Within HSE06, GaAl₃N₄ (No. 160) (under biaxial strain of -1% in the (0001) plane) is found to have a theoretical smallest direct gap of 4.544 eV. Measurements on GaAl3N4 (alloy, P63mc) find a band gap of 5.2 eV (film, doped, 295 K, photoluminescence).
CdAc₂O₄ (No. 139) (using the MgAc₂O₄ cell parameters) was studied in HSE06 (remark: doubtful), where its theoretical smallest direct gap equals 3.139 eV.
Bi3AsSe6 (R3m) (+2% biaxial strain in the (0001) plane) was studied in AK13, where its theoretical smallest direct gap equals 0.556 eV.
Within r²SCAN+rVV10, Cu₂SiS₃ (No. 36) (uniaxial strain ∥ [100]: -1%) is found to have a theoretical smallest direct gap of 1.721 eV. In the lab, unstrained Cu2SiS3 (Cc) shows a band gap of 2.56 eV (powder).
Cd2GaBiO6 (R3) was studied in r2SCAN, where its theoretical smallest direct gap equals 0.514 eV.
Within evGW@r²SCAN, RbSc₂Cl₇ (No. 65) (under biaxial strain of -1.5% in the (001) plane) is found to have a theoretical smallest direct gap of 6.476 eV.
In₂PAs (No. 26) was studied in B3PW91, where its theoretical smallest direct gap equals 1.184 eV.
Within HSE06, RbInS₂ (No. 119) is found to have a theoretical smallest direct gap of 2.754 eV.
Within HSE06, SnGeSSe (No. 160) (pressurized to 0.5 GPa) is found to have a theoretical smallest direct gap of 0.499 eV.
Na₃LiH₄Te₄ (No. 1) was studied in DD-PBE0, where its theoretical smallest direct gap equals 4.365 eV.
Within HLE17, Cs₂CaCd₂Se₄ (No. 12) (-3% biaxial (010) strain at constant perpendicular cell length) is found to have a theoretical smallest direct gap of 2.294 eV.
Within r²SCAN50, AgAlS₂ (silver aluminum sulfide) (No. 166) ([11̄00] axis strained by -3.6%, remaining dimensions unchanged) is found to have a theoretical smallest direct gap of 5.521 eV. Experimentally, unstrained AgAlS2 (chalcopyrite, I-42d) has a band gap of 3.13 eV.
ZrHf₂SSe₅ (No. 156) was studied in LDA, where its theoretical smallest direct gap equals 0.860 eV.
Within DD-r²SCANH, hexagonal chromium disilicide (under biaxial strain of -1% in the (0001) plane) is found to have a theoretical smallest direct gap of 1.104 eV. Experiment gives unstrained CrSi2 (P6222) a smallest direct gap of 0.67 eV (optical absorption).
Within HSE06, KHS (P21/m) is found to have a theoretical smallest direct gap of 4.415 eV.
zircon-type lutetium orthovanadate (No. 141) (under biaxial strain of +0.8% in the (001) plane) was studied in r²SCAN+rVV10, where its theoretical smallest direct gap equals 3.326 eV. Experiment gives unstrained LuVO4 (I41/amd) a band gap of 3.76 eV (optical absorption).
YGaSe₃ (No. 156) (using the YInSe₃ cell parameters) was studied in HSE06+D3(BJ), where its theoretical smallest direct gap equals 0.778 eV.
Within HSE06, MgCrO₄ (magnesium chromate) (No. 63) (using the MgMoO₄ cell parameters) is found to have a theoretical smallest direct gap of 3.686 eV.
KNaMg₂Bi₂ (No. 99) was studied in HSE06, where its theoretical smallest direct gap equals 0.745 eV.
Within HSE06@PBE, elpasolite Cs2NaYBr6 (Fm-3m) is found to have a theoretical smallest direct gap of 5.623 eV.
Within TASK, orthorhombic WSnO₄ (under biaxial strain of +0.75% in the (100) plane) (remark: doubtful: the cell may not be fully relaxed) is found to have a theoretical smallest direct gap of 2.234 eV. When unstrained WSnO4 (β (cubic), P213) is measured, the band gap is 2.7 eV (direct, approximate).
In3Al2AsSb4 (R3m) was studied in HSE12, where its theoretical smallest direct gap equals 0.539 eV.
Pb₅S₂Se₂Te (No. 160) (uniaxial strain ∥ [0001]: +2%) was studied in AM05, where its theoretical smallest direct gap equals 0.384 eV.
Within HSE06, CsMgI₃ (cesium magnesium iodide) (No. 194) is found to have a theoretical smallest direct gap of 4.408 eV. In experiments on it, the band gap is 4.8 eV (CsNiCl3 type, approximate value).